With LAK, we obtain for MgAgAs-type hafnium nickel tin a unit cell dimension a of 6.169 Å. In experiments on it, a = 6.083 Å (diffraction).
With BEEF-vdW, we obtain for Al2NiY [Cmcm, no. 63] a unit cell dimension a of 4.076 Å, a unit-cell parameter b of 10.257 Å and a unit cell dimension c of 6.872 Å.
Calculations on Mg7Si4O16H2 [C2, no. 5] with revPBE+D3 yield a unit cell dimension a of 10.221 Å, a unit-cell parameter b of 11.622 Å, a unit cell dimension c of 5.678 Å and a β of 126.55 °.
Calculations on calcite-type cadmium carbonate with PBE+D3 yield a unit cell dimension a of 4.989 Å and a unit cell dimension c of 16.325 Å. In the lab, it shows a = 4.921, c = 16.297 Å (powder XRD).
With r2SCAN+rVV10, we obtain for cubic copper nitride a unit cell dimension a of 3.775 Å. In experiments on Cu3N (Pm-3m), a = 3.807 Å (ReO3 type).
With rVV10, we obtain for Re3B [Cmcm, no. 63] a unit cell dimension a of 2.928 Å, a unit-cell parameter b of 9.460 Å and a unit cell dimension c of 7.400 Å. When it is measured, a = 2.89, b = 9.313, c = 7.258 Å (diffraction, on the paper's own axes).
Calculations on NiAs-type PbPt with BEEF-vdW yield a unit cell dimension a of 4.446 Å and a unit cell dimension c of 5.616 Å. As measured, PbPt (P63/mmc) has a = 4.258, c = 5.467 Å (anti-NiAs type, 298 K).
Calculations on C15 LaRh2 [Fd-3m] with r2SCAN+D3 yield a unit cell dimension a of 7.609 Å. In the lab, it shows a = 7.64 Å (C15 Cu2Mg type).
Calculations on Re2C [P63/mmc, no. 194] with HSEsol yield a unit cell dimension a of 2.821 Å and a unit cell dimension c of 9.749 Å. In experiments on Re2C (P63/mmc), a = 2.842, c = 9.858 Å (powder XRD).
With rVV10, we obtain for niobium pentabromide (NbBr5) [P-1, no. 2] a unit cell dimension a of 6.491 Å, a unit-cell parameter b of 7.073 Å, a unit cell dimension c of 9.659 Å, an α of 108.64 °, a β of 90.82 ° and an angle between the a and b axes of 116.32 °.
With revPBE, we obtain for GdVO4 [I41/amd] a unit cell dimension a of 7.342 Å and a unit cell dimension c of 6.405 Å. Experiment gives GdVO4 (I41/amd) a = 7.218, c = 6.356 Å (zircon, X-ray powder diffraction).
Calculations on cerium phosphate (CePO4) [P21/c, no. 14] with r2SCAN+U yield a unit cell dimension a of 6.478 Å, a unit-cell parameter b of 7.049 Å, a unit cell dimension c of 8.223 Å and a β of 126.26 °. In the lab, CePO4 (P21/c) shows b = 7.025 Å (powder X-ray diffraction, on the paper's own axes).
With DFT-r2SCAN, we obtain for Al3Pt2 [P-3m1, no. 164] a unit cell dimension a of 4.215 Å and a unit cell dimension c of 5.194 Å. Experimentally, Al3Pt2 (P-3m1) has a = 4.208, c = 5.172 Å (Ni2Al3 type).
With optB86b-vdW, we obtain for O3-lithium cobalt oxide a unit cell dimension a of 2.833 Å and a unit cell dimension c of 13.857 Å. Experiment gives LiCoO2 (R-3m) a = 2.816, c = 14.08 Å (HT-LCO, layered).
With DFT-PBE, we obtain for In3Ce [Pm-3m, no. 221] a unit cell dimension a of 4.718 Å. Measurements on it find a = 4.69 Å (single crystal, powder X-ray diffraction).
With optB86b-vdW, we obtain for EuKGeS4 [P21, no. 4] a unit cell dimension a of 6.648 Å, a unit-cell parameter b of 6.472 Å, a unit cell dimension c of 8.632 Å and a β of 108.00 °.
With BEEF-vdW, we obtain for tetragonal europium orthovanadate [I41/amd, no. 141] a unit cell dimension a of 7.406 Å and a unit cell dimension c of 6.493 Å. Measurements on it find a = 7.236, c = 6.366 Å (powder XRD at ambient conditions).
Calculations on CsSbSe2 [P21/c, no. 14] with DFT-PBE yield a unit cell dimension a of 8.046 Å, a unit-cell parameter b of 10.271 Å, a unit cell dimension c of 7.584 Å and a β of 102.52 °.
Calculations on ordered Mg0.75Cd0.25 [P63/mmc, no. 194] with optB88-vdW yield a unit cell dimension a of 6.270 Å and a unit cell dimension c of 5.084 Å. Experiment gives it a = 6.26, c = 5.07 Å (D0_19, phase below 160 °C).
Calculations on InLa4SbS9 [P41212, no. 92] with DFT (LDA) yield a unit cell dimension a of 10.067 Å and a unit cell dimension c of 27.846 Å. Experimentally, InLa4SbS9 (P41212) has a = 10.273, c = 28.312 Å (293 K, diffraction).
With DFT (LDA), we obtain for lithium tetraborate (Li2B4O7) [I41cd, no. 110] a unit cell dimension a of 9.319 Å and a unit cell dimension c of 10.224 Å. When Li2B4O7 (I41cd) is measured, a = 9.479, c = 10.29 Å (tetragonal, single crystal).
With rVV10, we obtain for strontianite (strontium carbonate) a unit cell dimension a of 6.013 Å, a unit-cell parameter b of 5.144 Å and a unit cell dimension c of 8.463 Å. Measurements on it find a = 5.997, b = 5.09, c = 8.358 Å (diffraction, on the paper's own axes).
With RPBE, we obtain for SnGaKSe4 [I222, no. 23] a unit cell dimension a of 6.616 Å, a unit-cell parameter b of 9.060 Å and a unit cell dimension c of 8.972 Å.
With DFT (LDA), we obtain for hercynite (iron aluminate) a unit cell dimension a of 8.044 Å. In the lab, FeAl2O4 (Fd-3m) shows a = 8.12 Å (H1_1 (spinel type), diffraction).